First-principles data

| Crystal | Space group | System | experimental value | Theory | Remark | Result |
|---|---|---|---|---|---|---|
| MoRu12 | Im-3 | in the unit cell of MoAl12 | - | PBEsol | - | computed VBM–CBM gap 0.00 eV |
| Cr3Rh4 | I4/mmm | biaxially strained by -1.5% in the (001) plane | - | PET-OMat-S (machine-learned potential) | - | strain-induced change in total energy 6.516 meV atom⁻¹; mean in-plane stress σ_∥ (positive = tensile) -5.543 GPa |
| SrTiV2O8 | P-3m1 | biaxially strained by +3.6% in the (11-20) plane | - | r2SCAN | - | atomic volume 15.3 A^3/atom |
| Cs3Au2I | P4/mmm | - | - | vdW-DF2 | - | frequency of the lowest Γ-point optical mode (negative values denote imaginary frequencies) 25.82 cm-1 |
| SbInO3 | Cm | - | - | OFR2 | - | atomic volume 15.7 A^3/atom |
| ilmenite-type MgSiO3 | - | -1.5% uniaxial deformation along [1-100] | - | PBEsol | doubtful | reciprocal of the direction-averaged inverse hole effective mass 2.282 m0 |
| rhombohedral perovskite LaAlO3 | - | - | band gap 5.6 eV (single crystal, optical measurement) | PBEsol+D3(BJ) | - | computed lowest direct band-gap energy E_dir 3.951 eV |
| Ba2Pd4Zn3Ga | P-4m2 | - | - | r2SCAN | - | average DOS within approximately ±0.2 eV of the Fermi level 0.459 states/eV per atom |
| C3H9ClSi | P21/m | at 0.5 GPa | - | DD-RSH-CAM | - | computed lowest direct band-gap energy E_dir 9.768 eV |
| tetragonal SrHfO3 | - | +1.5% uniaxial deformation along [110] | - | r2SCAN | doubtful: two programs disagree under PBEsol | reciprocal of the direction-averaged inverse hole effective mass 2.191 m0 |
| NpSO5 | - | atomically thin sheet, in-plane ε_xx = ε_yy = +3.6% | - | r2SCAN | - | magnetization M 0.14 μB per atom |
| BI3 | P63/m | under 2 GPa | - | N12-SX | - | computed lowest direct band-gap energy E_dir 3.464 eV |
| YLuTa2O8 | I-4 | - | - | PBEsol | - | atomic volume 11.9 A^3/atom |
| TiMo2Al2 | P4/mbm | - | - | HSE06 | - | atomic volume 15.3 A^3/atom |
| Ca3SiO | Imma | -1% uniaxial deformation along [100] | - | MACE-MPA-0+D3(BJ) (machine-learned potential) | - | strain-induced change in total energy 0.751 meV atom⁻¹; stress along the uniaxial loading direction (positive for tension) -1.169 GPa |
| Cu2SnSiF12 | P-1 | - | - | HSE06 | - | computed VBM–CBM gap 4.19 eV |